Computed values

DFT-r2SCAN gives Zr2CO [R-3m] (-0.5% uniaxial strain along [0001]) a lattice parameter a of 3.285 Å, a c-axis lattice parameter of 16.21 Å, a crystal density of 6.920 g/cm^3, a mean distance to the closest neighbouring atom of 2.299 Å, a minimum first-shell distance around C of 2.268 Å and a largest C–ligand distance in the first coordination shell of 2.268 Å. DFT-HSE06 predicts that GdIr3Pt2 [P6/mmm] has a polycrystalline transverse sound velocity of 2.467 km/s and a θ_D^el of 316.9 K. rVV10 gives Pt3Te4Se2 [R3] a bulk modulus K of 55 GPa. DFT-r2SCAN gives Mo3Pd [Pm-3n] a computed VBM–CBM gap of 0.00 eV. r2SCAN+rVV10 predicts that HfSnSSe3 [P3m1] (under 1.5 GPa pressure) has a lattice parameter a of 3.730 Å, a c-axis lattice parameter of 11.96 Å, a crystal density of 6.522 g/cm^3 and a mean distance to the closest neighbouring atom of 2.635 Å. DFT (LDA) predicts that TaWAl2 [Pm] has an E_form of -0.14 eV atom⁻¹. MACE-MPA-0 (machine-learned potential) gives B11 TiAu [P4/nmm] a volume of 16.8 Å³/atom. In the lab, TiAu (Pm-3m) shows a volume of 17.23 Å³/atom (diffraction). DFT-r2SCAN gives TaMo4 [R-3m] a softest optical mode frequency at q = 0 (negative if unstable) of 180.0 cm-1. r2SCAN+rVV10 gives Lu2BiPO8 [C2] a volume of 11.7 Å³/atom. HSE12+SOC predicts that Ba4SnSiS8 [Pm] (remark: doubtful: it includes the strain energy of another functional's geometry) has an excess enthalpy over a mechanical mixture of P21/m Ba2SiS4 and P21/m Ba2SnS4 of 8.530 meV/atom. DFT-PBEsol predicts that Na4AgF4Br [Cm] has a highest Γ-point phonon frequency of the simulation cell of 348.4 cm-1. SevenNet-0 (machine-learned potential) predicts that LaAg2InO4 [P-3m1] has a Voigt–Reuss–Hill shear modulus of 16.15 GPa, a modulus of elasticity (Hill average) of 45.52 GPa, a second-order elastic constant C11 of 109.7 GPa, a second-order elastic constant C12 of 57.84 GPa, a second-order elastic constant C13 of 64.09 GPa and a second-order elastic constant C33 of 185.6 GPa. rigid-ion Morse (force field) gives Al4GeO8 [C2/m] (uniaxial strain ε = -2% along [100]) a volume of 9.5 Å³/atom. optB88-vdW predicts that MoVS3Se [P3m1] has a D(E) averaged from about 0.2 eV below to about 0.2 eV above E_F of 0.347 states/eV per atom, a spin polarisation near the Fermi level of -46.30 % and a largest on-site spin moment of 0.701 μB. r2SCAN+D3(BJ) gives Ca2Rh3Sb [R-3m] (cell parameters taken from Ca2Rh3As) a D(E) averaged from about 0.2 eV below to about 0.2 eV above E_F of 0.480 states/eV per atom. PET-OMat-S (machine-learned potential) gives Sc2Se3 [Immm] an average lattice thermal conductivity at 300 K of 5.362 W/mK and a mean phonon thermal conductivity κ_ph at 300 K, excluding phonon-isotope scattering of 5.438 W/mK. DFT-PBEsol predicts that RbCrF6 [R-3] (remark: without LO-TO splitting) has a highest phonon wavenumber at q = 0 (without LO–TO splitting) of 653 cm-1. DFT-HSE06 gives ScPdCdZn [F-43m] a bulk modulus K of 96 GPa. DFT-r2SCAN predicts that NaLiPd3O4 [Imm2] (remark: doubtful) has an electron effective mass of 1.39 m_e. DFT-HSE06 predicts that Ca2AuGa3 [Cm] (uniaxial strain ε = -0.8% along [001]) has a volume of 21.4 Å³/atom. rMGGAC gives Ga2Al2B3Sb7 [I-4m2] a computed VBM–CBM gap of 0.50 eV. DFT-r2SCAN gives SnO2 [Ibam] a crystal density of 4.899 g/cm^3, a mean distance to the closest neighbouring atom of 1.962 Å, a lattice parameter a of 4.009 Å, a length of lattice vector b of 13.72 Å, a c-axis lattice parameter of 11.14 Å and a ⟨d_NN⟩ (Sn site, 4-fold coordination) of 1.979 Å. Experiment gives SnO2 (cassiterite, P42/mnm) a density of 6.95 g/cm³ (single crystal). RPA@r2SCAN predicts that Pt2SSe2Te [P3m1] has an E_form of -0.37 eV atom⁻¹. DFT-PBEsol predicts that VMo [Pm-3m] (1 + 1 superlattice) has a longitudinal wave velocity of the polycrystalline aggregate of 6.287 km/s, a polycrystalline transverse sound velocity of 2.946 km/s and a θ_D^el of 409.8 K.